Simulation summary

ordered In0.5Al0.5N (space group P3m1, #156), (11-20) slab, 8.3 Å film; HSE06@PBE; ionization potential: 6.1 eV
Hf1 O6 Si1 Zr1 (space group P1, #1); GW (G₀W₀@PBEsol); theoretical band gap: 6.7 eV
CrNbC2 (space group P-6m2), (11-20) surface, 5.8 Å film; DFT (PBE) (remark: doubtful); surface energy: 2.6 J/m²
ordered Na1.5Li1.5Bi (space group P-6m2, #187), (11-20) slab, 5.2 Å film; DFT (PBE); electron affinity: 2.6 eV
4H-NbSe2 (space group P-6m2, #187), 2D sheet, 1 layer; DFT (r2SCAN); work function: 5.7 eV [experiment: NbSe2 (P63/mmc): work function = 5.9 eV]
Al1 N1, (110)-oriented film, about 11 Å thick; DFT (PBE); ionization potential: 5.6 eV
1T-TiTe2 (space group P-3m1, #164); PBE+D3(BJ); density of states within about 0.2 eV of the Fermi level: 0.470 states/eV per atom; mean Fermi velocity: 4.610 10⁵ m/s
Al5 Cu1 Mo1 W1 (space group P4/mmm, #123); PET-MAD-S 1.6 (machine-learned potential); shear modulus (Hill average): 101.2 GPa; Young's modulus (Hill average): 248.4 GPa; elastic constant C11: 253.4 GPa; elastic constant C12: 148.6 GPa; elastic constant C13: 72.03 GPa; elastic constant C33: 278.3 GPa
Al8 As4 N2 P1 Sb1 (space group Fmm2, #42); TPSS; hole mass (harmonic mean over directions): 0.295 m_e
ScSbSeTe2 (space group R3m); rVV10; lowest optical phonon at the zone centre (negative if imaginary): 46.78 cm⁻¹
zincblende GaN, Al substituting for Ga, 1 in 16; DFT (r2SCAN); theoretical widest gap near the Fermi level: 2.317 eV; theoretical gap between filled and empty levels: 2.317 eV [experiment: undoped GaN (zincblende, F-43m): band gap = 3.3 eV (0 K, direct)]
C14 Laves phase MgZn2; DFT (r2SCAN); volume: 16 Å³ per atom [experiment: volume = 16.23 Å³/atom (diffraction)]